## BaEu2SiO5 (space group No. 140)
DFT (r2SCAN) results
ρ: 6.92 g/cm3
energy above the lowest-energy combination of other phases: 25 meV atom⁻¹
atomisation energy per atom: 5.99 eV/atom

## CaSn2As2 (space group No. 164)
hybrid DFT (HSE06) results
theoretical band gap: 0.00 eV

## Cu2CdTiSe4 (space group No. 111)
r2SCAN+rVV10 results
volume per atom: 23.7 Å^3/atom

## KHg2InO4 (space group No. 12)
DFT (r2SCAN) results
magnetic moment per atom: 0.00 μ_B/atom

## YSbSe (space group No. 129)
DFT (r2SCAN) results
volume per atom: 25.4 Å^3/atom

## BeSb2 (space group No. 141)
r2SCAN+rVV10 results
magnetic moment per atom: 0.00 μ_B/atom

## KBe2(CO3)2F (space group No. 146)
DFT (r2SCAN) results
volume per atom: 11.3 Å^3/atom

## NbOI2 (space group No. 2)
r2SCAN, of the electrons alone results
n: 2.636
birefringence Δn: 0.642

## TlPbTe2Cl2 (space group No. 2)
r2SCAN+rVV10 results
magnetic moment per atom: 0.00 μ_B/atom

## Si (space group No. 206)
DFT (r2SCAN) results
first peak position above the first inflection point: 2.50 eV

## Li2Si4O9 (space group No. 148)
r2SCAN+rVV10 results
theoretical direct gap E_g^dir: 5.97 eV

## NbAu2 (space group No. 191), element: Au
PBEsol, harmonic results
PBEsol frequency of the lowest zone-center optical mode (imaginary given as negative): 58 cm^-1
highest zone-centre vibrational frequency in PBEsol neglecting LO–TO splitting: 177 cm^-1
PBEsol-calculated frequency of the lowest-lying cell-doubling phonon (negative for an unstable mode): 47 cm^-1
PBEsol frequency of the most unstable phonon mode (negative, or 0 if no mode is unstable): 0 cm^-1
upper edge of the PBEsol phonon spectrum: 200 cm^-1
⟨ω_ph⟩ from PBEsol: 134 cm^-1

## InAlSb2 (space group R3m)
r2SCAN+rVV10 results
magnetic moment per atom: 0.00 μ_B/atom

## Te3I4Br4 (space group No. 12)
optB86b-vdW results
ρ: 4.81 g/cm3

## NiAuSb2 (space group P-3m1)
DFT (r2SCAN) results
volume per atom: 20.4 Å^3/atom

## LuAu2 (space group I4/mmm)
DFT (r2SCAN) results
r2SCAN resistivity of a square wire of width 8 nm at 300 K: 22.0 μΩ·cm

## LaAgSi (space group No. 187)
PBEsol with the coupling to phonons results
electronic specific heat coefficient γ: 6.56 mJ/(mol K²)

## NaMg2TcN4 (space group No. 31)
DFT (r2SCAN) results
theoretical Kane energy at the minimum direct band gap: 0.48 eV

## LaRu2In2B (space group No. 123)
anisotropic Eliashberg theory in r2SCAN results
Tc within anisotropic Migdal-Eliashberg theory at the r2SCAN level: 0.0 K

## Li2CN2 (space group No. 139)
rev-vdW-DF2 results
volume per atom: 11.7 Å^3/atom
expt.: volume 11.78 Å³/atom (diffraction)

## Sc3As2S (space group No. 71)
DFT (r2SCAN) results
ρ: 4.47 g/cm3
energy above the lowest-energy combination of other phases: -5 meV atom⁻¹
DOS at the Fermi level: 0.29 per eV per atom

## HgSO4 (space group No. 31)
DFT (r2SCAN) results
electronic part of the relative permittivity at the r²SCAN level: 3.58

## CuAlSn2P4 (space group No. 82)
r2SCAN+rVV10 results
volume per atom: 21.8 Å^3/atom

## Mg3Cd2 (space group P4/mbm)
DFT (r2SCAN) results
volume per atom: 22.1 Å^3/atom